Simulation summary

MgZnGa4O8 (F-43m) by DFT (PBEsol) -> calculated band gap 2.76 eV; vs observed: Zn0.5Mg0.5Ga2O4 (alloy, spinel, Fd-3m): optical gap = 4.75 eV (single crystal, 298 K, direct, from α² extrapolation, optical absorption)
CdTeMoO6 (P-421m), 2D slab, 1L by r2SCAN+D3(BJ) -> calculated band gap 3.61 eV; vs observed: bulk CdTeMoO6 (tetragonal, P-421m): band gap = 3.59 eV
InGaP6O18 (P1) by HSE06@PBE -> calculated band gap 6.48 eV
In2GaAlAs3P (Cm), (010) surface, 10.3 Å film by PBE0@PBE -> calculated band gap 2.14 eV
GeSi2 (C2/m), (001) surface, 10.1 Å film, hydrogen-capped by DFT (PBE) -> calculated band gap 1.27 eV
Os2P2NCl (Pc), (010) face, t_film = 5.6 Å by DFT (PBE) (remark: doubtful: the gap is so narrow that the bands may be crossed or inverted) -> calculated band gap 0.11 eV
Al6P5Sb (Pmm2) by HSE06@PBE -> calculated band gap 1.10 eV
YScN2 (P4/mmm), (110) face, t_film = 7.0 Å by HSE06 hybrid DFT -> calculated band gap 1.10 eV
bismuth(III) telluride (R-3m), 2D slab, 1L by HSE06@PBE -> calculated band gap 1.49 eV; vs observed: Bi2Te3 (R-3m): band gap = 0.1 eV (film, 2 layers, Scanning tunnelling spectroscopy)
Hg2ZnS2Se (P3m1) by DFT (PBE) -> calculated band gap 0.00 eV
arsenic(III) selenide (R-3m), 2D slab, 2-layer-thick film by PBE+D3(BJ) -> calculated band gap 0.49 eV; vs observed: bulk As2Se3 (amorphous): optical gap = 1.76 eV (298 K, Tauc gap)
CdCl2 (R-3m), sheet, 2 layers by DFT-LDA -> calculated band gap 3.69 eV; vs observed: bulk CdCl2 (R-3m): band gap = 6.4 eV (single crystal, near-normal-incidence reflectance)